Compound & Space group & Case & Functional & Remark & Result & lab value \\
\hline
Ta$_3$Ru$_2$ & P4/mmm & +1% biaxial strain parallel to (100) & DFT-PBEsol & - & lattice constant c 15.84 Å; density 15.53 g/cm³; mean distance to the nearest neighbour 2.738 Å; shortest distance from Ru to its first shell of neighbours 2.717 Å; longest distance from Ru to its first shell of neighbours 3.299 Å; strain normal to the (100) plane -1.808 % & - \\
Pd$_5$In$_3$ & Pbam & - & DFT (LDA) & - & density of states within about 0.4 eV of the Fermi level 0.345 states/eV per atom & - \\
kappa-Al$_2$O$_3$ & - & - & LAK & doubtful: it includes the strain energy of another functional's geometry & energy of formation -3.3 eV per atom & formation enthalpy = -397 kcal/mol (κ, 298 K) \\
CaZnO2 & R3m & - & rigid-ion Morse (force field) & - & elastic constant C11 111.8 GPa; elastic constant C12 70.10 GPa; elastic constant C13 74.59 GPa; elastic constant C33 203.6 GPa; elastic constant C44 -4.38 GPa & - \\
InN & F-43m & - & PBE+D3 & - & bulk modulus 128 GPa & InN (wurtzite, P63mc): bulk modulus = 139 GPa (X-ray) \\
diamond cubic Si & Fd$\bar{3}$m & P = 1.5 GPa & DFT (LDA) & - & lattice constant a 5.380 Å; density 2.397 g/cm³; mean distance to the nearest neighbour 2.329 Å; mean distance from the Si site to its 4 nearest neighbours 2.329 Å & Si (diamond type, Fd-3m) at ambient pressure: density = 2.33 g/cm³; Si (face-centred cubic, Fd-3m) at ambient pressure: a = 5.43 Å \\
In$_3$PAs$_2$ & Imm2 & - & DFT-PBEsol & doubtful & shear modulus (Hill average) 26.10 GPa; Young's modulus (Hill average) 68.26 GPa; Poisson's ratio (Hill average) 0.308; Vickers hardness (empirical estimate) 3.941 GPa; longitudinal speed of sound in a polycrystal 4.195 km/s; transverse speed of sound in a polycrystal 2.211 km/s & - \\
parascandolaite (KMgF$_3$) & - & - & PBE+D3(BJ) & - & volume 13 Å³ per atom & volume = 12.67 Å³/atom (diffraction) \\
GePN$_3$ & Amm2 & - & DFT (r2SCAN) & - & theoretical smallest direct gap 1.591 eV & - \\
zinc blende Sn$_{0.5}$Ge$_{0.5}$ & - & - & rev-vdW-DF2 & - & transverse speed of sound in a polycrystal 2.256 km/s; elastic Debye temperature 239.0 K & - \\
MgZnO2 & R3m & +2.4% biaxial strain in the (0001) plane, other dimensions held & DFT (LDA) & doubtful & hole mass (harmonic mean over directions) 0.709 m_e & - \\
ZnSe & P4/nmm & - & r²SCAN+rVV10 & doubtful: it includes the strain energy of another functional's geometry & energy of formation -0.6 eV per atom & ZnSe (F-43m): formation enthalpy = -163 kJ/mol (298 K) \\
InBAs$_2$ & R3m & - & DFT (LDA) & - & theoretical band gap 0.0 eV & - \\
zinc-blende SnC & F-43m & - & CHGNet 0.3.0 (machine-learned potential) & - & volume 16 Å³ per atom & - \\
rock salt SnP & Fm$\bar{3}$m & - & DFT-PBEsol & - & density 5.944 g/cm³; mean distance to the nearest neighbour 2.755 Å; lattice constant a 5.510 Å; shortest distance from Sn to another atom 2.755 Å & density = 5.86 g/cm³ (NaCl type, high-pressure phase quenched to ambient, powder X-ray diffraction), a = 5.536 Å (NaCl type, high-pressure phase quenched to ambient, powder X-ray diffraction) \\
ordered Zr$_{0.125}$Hf$_{0.875}$Si & Pmmm & - & PET-OMAD-S (machine-learned potential) & - & energy of formation -0.5 eV per atom & - \\
LiAlPF & P63mc & - & DFT-PBE & doubtful: it includes the strain energy of another functional's geometry & energy of formation -1.2 eV per atom & - \\
SrAl$_2$TiO$_6$ & R32 & - & hybrid DFT (HSE06) & - & theoretical band gap 3.1 eV & - \\
Ge3SSeTe & P3m1 & - & DFT (r2SCAN) & - & elastic Debye temperature 236.5 K & - \\
SnO & - & two-dimensional structure & DFT-PBE & without LO-TO splitting & top optical phonon 508 cm⁻¹ & - \\
rock-salt ScN & Fm-3m & - & PBE0 & - & theoretical smallest direct gap 2.679 eV & smallest direct gap = 2.1 eV (rock-salt) \\
Cs$_2$TeI$_6$ & Fm$\bar{3}$m & ε_[111] = -1%, uniaxial & DFT (LDA) & - & energy relative to the unstrained cell 0.377 meV/atom; uniaxial stress, positive in tension -0.274 GPa & - \\
B1 KF & - & ε_[001] = -2%, uniaxial & r²SCAN+D3(BJ)-ATM & - & lowest optical phonon at the zone centre (negative if imaginary) 193.2 cm⁻¹; mean electronic relative permittivity 1.954; long-wavelength refractive index (mean over directions) 1.398; birefringence (extraordinary less ordinary index) 0.004 & unstrained KF (Fm-3m): electronic permittivity = 1.85, refractive index = 1.38 (at 300 nm) \\
LuAuGe & P6$_3$mc & uniaxially strained by +1.5% along [11$\bar{2}$0], zero transverse strain & revPBE & doubtful & density of states within about 0.2 eV of the Fermi level 0.152 states/eV per atom & - \\